First-principles data

| formula | symmetry | case | experimental value | functional | remark | result |
|---|---|---|---|---|---|---|
| SnZrS₄ | C2/m | neutral O in an interstitial position (Oᵢ), relative to the pure elements, supercell of 36 atoms | - | HSE06+D3(BJ) | doubtful: it includes the strain energy of another functional's geometry | formation energy -1.07 eV |
| ZrMnSrN₃(010) | P2₁/m | film 9.9 angstroms in thickness | - | PBEsol | doubtful | surface energy 1.51 J/m2 |
| ZrHf₂S₂Se₄ | C2/m | - | - | HSE06+D3 | - | lattice constant a 14.12 Å; lattice constant b 3.709 Å; lattice constant c 8.931 Å; density 6.151 g/cm³; mean distance to the nearest neighbour 2.606 Å; β of the conventional cell 107.0 ° |
| A15 PtNb₃ | Pm3̄n | Zr replacing Pt (ZrPt), 1 in every 8 substituted | - | PBEsol | - | density of states within about 0.4 eV of the Fermi level 1.027 states/eV per atom |
| antiperovskite SnCa₃O | Pm3̄m | Bi replacing Sn (BiSn), 12.5% Bi doping | - | r2SCAN+D3(BJ)-ATM | - | calculated gap between filled and empty levels 0.000 eV |
| ZnCu₂Br₄ | P4̄2m | - | - | PBEsol | - | volume 24.5 Å³/atom |
| MgZn2O3 | P-3m1 | (10-10) surface, 10.4 Å film | - | TM | - | electron affinity 5.23 eV |
| Cu₂Au₁₀Ca | P1̄ | neutral N in an interstitial position (Nᵢ), supercell of 26 atoms | - | HSE06 | - | density of states within about 0.4 eV of the Fermi level 0.242 states/eV per atom |
| V₄N₂PAs | P6̄m2 | Cl replacing N (Cl_{N}), 1 in every 8 substituted | - | HSEsol | - | density of states within about 0.4 eV of the Fermi level 0.390 states/eV per atom |
| ScTe(112̄0) | P6₃/mmc | film 8.1 angstroms in thickness | - | HSE06 | - | calculated band gap 0.00 eV |
| Hg₂MgTe₃(010) | Cc | film 13.7 angstroms in thickness | - | r2SCAN | - | electron affinity 4.18 eV |
| Ru₂ZrSc(110) | Fm3̄m | film 4.5 angstroms in thickness | - | PBEsol | - | density of states within about 0.2 eV of the Fermi level 1.143 states/eV per atom |
| Al₂Ca₃O₆(101) | I4/mmm | film 7.2 angstroms in thickness | - | r2SCAN | - | surface energy 1.07 J/m2 |
| PbCaO₃(100) | Pnma | film 8.9 angstroms in thickness | - | HISS | - | ionization potential 7.39 eV |
| Hf2C | P-3m1 | - | - | PBEsol | - | lattice constant a 3.251 Å; lattice constant c 5.268 Å; density 12.71 g/cm³; mean distance to the nearest neighbour 2.257 Å; mean distance from Hf to its 3 nearest neighbours 2.257 Å |
| CdO | I4/m | - | CdO (Fm-3m): volume 12.94 Å³/atom (diffraction) | PBEsol+D3(BJ) | - | volume 19.0 Å³/atom |
| MoTaS₂Se₂ | P2/m | - | - | r2SCAN+D3(BJ) | - | formation energy -0.99 eV/atom |
| Au₅Ti₃ | P4/mmm | - | - | AM05 | - | density of states within about 0.2 eV of the Fermi level 0.920 states/eV per atom; largest spin moment on one atom 0.279 μB |
| W₂B₃ | Imm2 | - | - | PET-OMAD-S (machine-learned potential) | - | volume 9.6 Å³/atom |
| GaAuSc | P6₃/mmc | - | - | HSE06 | - | density of states within about 0.4 eV of the Fermi level 0.378 states/eV per atom |
| cinnabar-type HgSe | P3221 | Sc substituting for Hg, 1 in 12 | undoped HgSe (F-43m): band gap 0.0 eV (zero-gap material) | HSE06 | - | calculated widest gap near the Fermi level 0.429 eV; calculated gap between filled and empty levels 0.000 eV |
| CaIrSn | P-62m | (10-10) surface, 12.4 Å film | - | PBEsol | doubtful | density of states within about 0.2 eV of the Fermi level 0.482 states/eV per atom |
| Mo₂WSe₃Te₃ | Cm | - | - | r2SCAN+rVV10 | doubtful: it includes the strain energy of another functional's geometry | formation energy -0.44 eV/atom |
| Zr₂HfSe₃Te₃ | P3m1 | neutral vacancy on the Te sublattice (VTe) (site 2 of 3), supercell of 36 atoms | - | rVV10 | - | density of states within about 0.4 eV of the Fermi level 0.374 states/eV per atom |